First-principles data

Al3GaN4 (P-43m); LDA; calculated band gap 3.37 eV [lab value: Al0.75Ga0.25N (alloy, wurtzite, P63mc): band gap 5.25 eV (film, 300 K, deep-UV photoluminescence)]
Si$_2$CO$_2$ (I$\bar{4}$m2); HSE06@PBE; calculated band gap 3.94 eV
Ti$_2$Cl$_3$I$_2$Br (Pm); r2SCAN; calculated band gap 0.20 eV
Ge$_5$SiAsP$_5$ (Cm), isolated sheet, 2 layers; PBEsol+D3(BJ); calculated band gap 0.73 eV
ordered Sn$_{0.25}$Ge$_{0.75}$O$_2$ (C2); PBEsol; calculated band gap 2.79 eV
ZnVF5 (C2/c); PBEsol (remark: doubtful: the gap is so narrow that the bands may be crossed or inverted); calculated band gap 0.03 eV
Tl2Ti2AsPSe10 (Cm), sheet, 1 layer; rev-vdW-DF2; calculated band gap 0.92 eV
Mg$_3$S$_2$Se (P31m); PBEsol; calculated band gap 3.00 eV
NaLiTaNbO$_6$ (R3); PBEsol; calculated band gap 3.15 eV
chalcopyrite AgGaS2 (I-42d), (110) surface, 4.0 Å film; HSE06@PBE; calculated band gap 3.64 eV [lab value: bulk AgGaS2 (chalcopyrite, I-42d): band gap 2.73 eV (300 K)]
HfGeTe$_4$ (Cmc2$_1$); HSE06@PBE; calculated band gap 0.91 eV [lab value: band gap 0.6 eV (UV-vis-NIR absorption)]
Sn$_2$Pb$_6$Se$_5$TeS$_2$ (Pm); PBE (remark: doubtful: the gap is so narrow that the bands may be crossed or inverted); calculated band gap 0.13 eV
Sb$_8$S$_6$Te$_5$Se (Pm); HSE06@PBE; calculated band gap 0.82 eV
Ga$_2$S$_3$ (Imm2); HSE06; calculated band gap 2.63 eV [lab value: Ga2S3 (Cc): band gap 3.2 eV]
Nb$_6$Si$_2$CN$_3$ (Amm2); PBE; calculated band gap 0.00 eV
ordered PbS$_{0.5}$Se$_{0.5}$ (P4/mmm); PBE; calculated band gap 0.16 eV [lab value: PbS0.5Se0.5 (alloy, Fm-3m): band gap 0.33 eV (300 K)]
zinc-blende AlAs (F-43m); r2SCAN+rVV10; calculated band gap 1.80 eV [lab value: band gap 2.2 eV (zinc blende, 300 K)]
PbSnSe2 (R-3m), (11-20) surface, 4.3 Å film; HSE06; calculated band gap 1.83 eV
Heusler MnCo$_2$Si(110), 5.9 Å film; PBE; calculated band gap 0.00 eV [lab value: bulk MnCo2Si (full-Heusler, Fm-3m): band gap 0 eV (metallic, no gap)]
NiSi$_2$(11$\bar{2}$0) (P$\bar{3}$m1), 7.1 Å film; PBE; calculated band gap 0.00 eV
LaRuSi3 (I4mm), (100) surface, 6.4 Å film; rev-vdW-DF2; calculated band gap 0.00 eV [lab value: bulk LaRuSi3 (I4mm): band gap 0 eV (a metal, no gap)]
wolframite-type MgWO$_4$(010), 11.5 Å film; HSE06; calculated band gap 4.96 eV [lab value: MgWO4 (P2/c): optical gap 4.17 eV (at an unstated temperature, by ultraviolet–visible spectroscopy, on a sample made by solid-state reaction)]
CdGeO$_3$(11$\bar{2}$0) (R$\bar{3}$c), 5.3 Å film; HSE06@PBE; calculated band gap 2.73 eV
Hg4Te3Se (P-43m); HSE06; calculated band gap 0.00 eV
LiBeAs (P4/nmm); AM05; calculated band gap 0.99 eV
MgCd$_2$Se$_2$S (P2$_1$); HSE06@PBE; calculated band gap 2.33 eV
Ga$_3$NAs$_2$(100) (Imm2), 7.5 Å film; r2SCAN+D4; calculated band gap 1.65 eV
Y2AlSnGe2 (C2/m), (100) surface, 10.4 Å film; AM05; calculated band gap 0.00 eV
ordered Ga$_{0.5}$Al$_{0.5}$Sb (P$\bar{4}$m2); HSE06@PBE; calculated band gap 1.00 eV
TiVCo$_6$N$_2$ (Fm$\bar{3}$m); PBE; calculated band gap 0.00 eV
K2NiF4-type Rb$_2$CdCl$_4$(100), 13.0 Å film; r2SCAN; calculated band gap 3.82 eV
BaSrZr2O6 (I-42m), (100) surface, 8.8 Å film; PBE; calculated band gap 3.58 eV